Simulation summary

At the r²SCAN+rVV10 level, a neutral vacancy on the La sublattice (6-fold site) in La2CN3Cl (No. 65) (28-atom supercell) (remark: doubtful) shows a calculated maximum gap around the Fermi energy of 0.889 eV.
According to HSE06, ordered Sc0.625Al0.375N (No. 81) has a calculated maximum gap around the Fermi energy of 3.714 eV and a calculated E_LUMO − E_HOMO of 3.714 eV.
According to r²SCAN+D3(BJ)-ATM, GaAl2As3 (No. 186) has a calculated maximum gap around the Fermi energy of 1.536 eV and a calculated E_LUMO − E_HOMO of 1.536 eV.
According to MS-B86bl, Cd substituting for Na in CsNaSe (No. 129) (1 out of 8) has a calculated maximum gap around the Fermi energy of 2.019 eV and a calculated E_LUMO − E_HOMO of 0.000 eV.
At the HSE06 level, a neutral vacancy on the O sublattice (next to 1 Ca and 3 In) in CaInO2Cl (No. 12) (30-atom supercell) shows a calculated maximum gap around the Fermi energy of 2.696 eV and a calculated E_LUMO − E_HOMO of 2.696 eV.
At the HSE06 level, K2LiAs (No. 63) shows a calculated maximum gap around the Fermi energy of 1.270 eV and a calculated E_LUMO − E_HOMO of 1.270 eV.
At the DSH level, Te substituting for Si in ZnSiO3 (No. 72) (1 out of 8) shows a calculated maximum gap around the Fermi energy of 7.283 eV and a calculated E_LUMO − E_HOMO of 7.283 eV.
According to HSE06, F substituting for S (next to 2 Hf) in Sr2HfS4 (Pbam) (1 in 16) has a calculated maximum gap around the Fermi energy of 2.385 eV and a calculated E_LUMO − E_HOMO of 0.000 eV.
According to HSE06, Se substituting for Br in hexagonal LaBr3 (1 out of 18) has a calculated maximum gap around the Fermi energy of 2.346 eV, a calculated E_LUMO − E_HOMO of 1.651 eV, a total spin magnetic moment of the cell of 1 μB and a largest atomic spin magnetic moment of 0.641 μB. Measurements on undoped LaBr3 (P63/m) find a band gap of 5.9 eV.
At the HSE06 level, a neutral Se-on-S antisite in Pb7S6Se (R-3) (28-atom cell) shows a calculated maximum gap around the Fermi energy of 0.853 eV and a calculated E_LUMO − E_HOMO of 0.853 eV.
According to PBE0, In5AlP4Sb2 (No. 1) has a calculated maximum gap around the Fermi energy of 1.141 eV and a calculated E_LUMO − E_HOMO of 1.141 eV.
At the rVV10 level, Sb2S3 (P21/c) shows a calculated maximum gap around the Fermi energy of 1.289 eV and a calculated E_LUMO − E_HOMO of 1.289 eV. In experiments on Sb2S3 (Pnma), the band gap is 1.62 eV.
According to PBEsol, BaCa3Se4 (P4/mmm) has a calculated maximum gap around the Fermi energy of 1.774 eV and a calculated E_LUMO − E_HOMO of 1.774 eV.
According to PBEsol, a neutral S antisite on the Si site in Ba2SiS4 (No. 40) (28-atom supercell) has a calculated maximum gap around the Fermi energy of 1.444 eV and a calculated E_LUMO − E_HOMO of 1.444 eV.
According to RS-DDH, P substituting for N (next to 2 Ge and 2 Si) in ordered Sn0.5GeSi1.5N4 (No. 44) (1 out of 16) has a calculated maximum gap around the Fermi energy of 1.942 eV and a calculated E_LUMO − E_HOMO of 1.942 eV.
At the r2SCAN level, Cd3B2O6 (No. 2) shows a calculated maximum gap around the Fermi energy of 2.209 eV and a calculated E_LUMO − E_HOMO of 2.209 eV.
According to HSE06, Sb substituting for Se (site 2 of 3) in CdZn5Se3Te3 (No. 8) (1 out of 9) has a calculated maximum gap around the Fermi energy of 0.888 eV, a calculated E_LUMO − E_HOMO of 0.532 eV, a total spin magnetic moment of the cell of 1 μB and a largest atomic spin magnetic moment of 0.244 μB.
At the PBEsol level, YScIn2N4 (No. 11) shows a calculated maximum gap around the Fermi energy of 1.176 eV and a calculated E_LUMO − E_HOMO of 1.176 eV.
According to HSE06, As substituting for Te (next to 1 In and 2 Sb) in a sheet of BiInSb2Te6 (1 out of 12) (remark: doubtful: the moment doesn't fit the electron count, so bands are partly filled on this k-mesh) has a calculated maximum gap around the Fermi energy of 0.376 eV, a calculated E_LUMO − E_HOMO of 0.000 eV, a total spin magnetic moment of the cell of 0.500 μB and a largest atomic spin magnetic moment of 0.130 μB.
At the LDA level, Pt substituting for Zr in ZrO2 (Pca21) (1 in 16) shows a calculated maximum gap around the Fermi energy of 2.345 eV and a calculated E_LUMO − E_HOMO of 2.345 eV. In the lab, ZrO2 (phase not stated) shows a band gap of 5.8 eV (gate oxide).
At the HSE06 level, CsNbCl6 (No. 166) shows a calculated maximum gap around the Fermi energy of 3.188 eV and a calculated E_LUMO − E_HOMO of 3.188 eV.
According to HSE06, a neutral Zn antisite on the Hg site (site 2 of 3) in CdHg3Zn3Te7 (No. 160) (42-atom supercell) has a calculated maximum gap around the Fermi energy of 0.854 eV and a calculated E_LUMO − E_HOMO of 0.854 eV.
At the BLYP+D3 level, RbKHgTe (No. 216) shows a calculated maximum gap around the Fermi energy of 1.833 eV and a calculated E_LUMO − E_HOMO of 1.833 eV.
At the RS-DDH level, orthorhombic MgGeN2 (No. 33) shows a calculated maximum gap around the Fermi energy of 4.641 eV and a calculated E_LUMO − E_HOMO of 4.641 eV. Measurements on MgGeN2 (Pna21) find a band gap of 4.28 eV (film, optical transmittance).